First-principles data

We ran PET-OMat-S (machine-learned potential) on W2RuN (P-6m2) (remark: without LO-TO splitting) and found that its highest Γ-point phonon frequency is 461 cm^-1.
We ran HSE06 on α-ThSi2-type LaGe2 (remark: without LO-TO splitting) and found that its highest Γ-point phonon frequency is 218 cm^-1.
When InNbO4 (I-4m2) is calculated with PBEsol (remark: without LO-TO splitting), the highest Γ-point phonon frequency is 647 cm^-1. Experiment gives InNbO4 (P2/c) a highest zone-centre phonon of 817 cm⁻¹ (powder, Raman spectroscopy).
When orthorhombic NiSi (Pnma) is calculated with r2SCAN (remark: without LO-TO splitting), the highest Γ-point phonon frequency is 414 cm^-1. Measurements on NiSi (Pnma) find a highest zone-centre phonon of 398 cm⁻¹ (film, Raman scattering at room temperature).
We ran PBEsol on NiCu4 (I4/m) (at the lattice parameters of TiCu4) (remark: without LO-TO splitting) and found that its highest Γ-point phonon frequency is 202 cm^-1.
We ran r2SCAN on BaIn2O4 (Fd-3m) (P = 1.5 GPa) (remark: without LO-TO splitting) and found that its highest Γ-point phonon frequency is 606 cm^-1.
We ran HSE06+D3(BJ) on HfSnPtSe6 (R3) ((0001) biaxial strain, ε∥ = +2.4%, ε⊥ = 0) (remark: without LO-TO splitting) and found that its highest Γ-point phonon frequency is 232 cm^-1.
We ran PBEsol on half-Heusler LiZnP (under biaxial strain of -1% in the (111) plane) (remark: without LO-TO splitting) and found that its highest Γ-point phonon frequency is 391 cm^-1. Experimentally, unstrained LiZnP (F-43m) has a highest zone-centre phonon of 363 cm⁻¹ (Raman scattering).
When TiMo3S4Te4 (P3m1) is calculated with rVV10 (remark: without LO-TO splitting), the highest Γ-point phonon frequency is 401 cm^-1.
We ran r2SCAN on CsMg2Cd2As3 (P4mm) (remark: without LO-TO splitting) and found that its highest Γ-point phonon frequency is 301 cm^-1.
When HfCo2Au (P4/mmm) is calculated with BEEF-vdW (remark: without LO-TO splitting), the highest Γ-point phonon frequency is 236 cm^-1.
When SiBiSe3 (R-3) is calculated with BEEF-vdW (remark: without LO-TO splitting), the highest Γ-point phonon frequency is 521 cm^-1.
We ran r2SCAN on powellite (CaMoO4) (under uniaxial strain of +2% in the [001] direction) (remark: without LO-TO splitting) and found that its highest Γ-point phonon frequency is 894 cm^-1. In the lab, unstrained CaMoO4 (I41/a) shows a highest zone-centre phonon of 877 cm⁻¹ (Raman spectroscopy).
When Hf3S2Se2Te2 (P3m1) (-1.5% biaxial strain in the (0001) plane) is calculated with r2SCAN+D3(BJ) (remark: without LO-TO splitting), the highest Γ-point phonon frequency is 304 cm^-1.
When Hf2TiSe3S3 (P1) (at 1.5 GPa) is calculated with rVV10 (remark: without LO-TO splitting), the highest Γ-point phonon frequency is 310 cm^-1.
We ran r2SCAN on Cs2LiRhF6 (P-3m1) (remark: without LO-TO splitting) and found that its highest Γ-point phonon frequency is 550 cm^-1.
When Pd2CuSn2 (P-3m1) (at the lattice parameters of Pd2AgSn2) is calculated with BEEF-vdW (remark: without LO-TO splitting), the highest Γ-point phonon frequency is 166 cm^-1.
When ordered CdSiP0.5Sb0.5As (C2) (under uniaxial strain of +1% in the [010] direction) is calculated with PBEsol (remark: without LO-TO splitting), the highest Γ-point phonon frequency is 445 cm^-1.
When SnPbSeTe (P63mc) (at the lattice parameters of SnCdSeTe) is calculated with rVV10 (remark: without LO-TO splitting), the highest Γ-point phonon frequency is 173 cm^-1.
When SnCd4Se2Te3 (R3m) is calculated with PET-OMAD-S (machine-learned potential) (remark: without LO-TO splitting), the highest Γ-point phonon frequency is 146 cm^-1.
We ran PET-OMat-S (machine-learned potential) on CaZn4Si3 (P4/mmm) (remark: without LO-TO splitting) and found that its highest Γ-point phonon frequency is 421 cm^-1.
When V5Mo2 (I4/mmm) is calculated with PET-OMAD-S (machine-learned potential) (remark: without LO-TO splitting), the highest Γ-point phonon frequency is 284 cm^-1.
When ordered BaPdSi0.5Ge2.5 (Amm2) (+1.2% [010]/[100] shear strain) is calculated with PBEsol (remark: without LO-TO splitting), the highest Γ-point phonon frequency is 286 cm^-1.
We ran HSE06 on ordered Ga0.25Al0.75As0.75Sb0.25 (Cm) (under biaxial strain of -1.5% in the (100) plane) (remark: without LO-TO splitting) and found that its highest Γ-point phonon frequency is 370 cm^-1.
We ran HISS on Ti5Cu (Cmmm) (remark: without LO-TO splitting) and found that its highest Γ-point phonon frequency is 291 cm^-1.
We ran r2SCAN on Zr2TiAu (P4/mmm) (under biaxial strain of -0.8% in the (100) plane) (remark: without LO-TO splitting) and found that its highest Γ-point phonon frequency is 244 cm^-1.
When NiSi2 (Fm-3m) ((111) biaxial strain, ε∥ = +3.6%, ε⊥ = 0) is calculated with GFN1-xTB (tight binding) (remark: without LO-TO splitting), the highest Γ-point phonon frequency is 158 cm^-1.
We ran PBEsol on BaAuO2 (P63/mmc) (+1.12% [0001]/[11-20] shear strain) (remark: without LO-TO splitting) and found that its highest Γ-point phonon frequency is 692 cm^-1.
We ran PBEsol on PbCd4SeTe4 (R3m) (remark: without LO-TO splitting) and found that its highest Γ-point phonon frequency is 171 cm^-1.
When Ni5InTe (P4/mmm) is calculated with HSE06 (remark: without LO-TO splitting), the highest Γ-point phonon frequency is 251 cm^-1.
When ordered In0.4Ga0.4Al0.2Sb (R3m) is calculated with r2SCAN (remark: without LO-TO splitting), the highest Γ-point phonon frequency is 316 cm^-1.
When La2Zn3InAl4 (Amm2) is calculated with MACE-MPA-0 (machine-learned potential) (remark: without LO-TO splitting), the highest Γ-point phonon frequency is 272 cm^-1.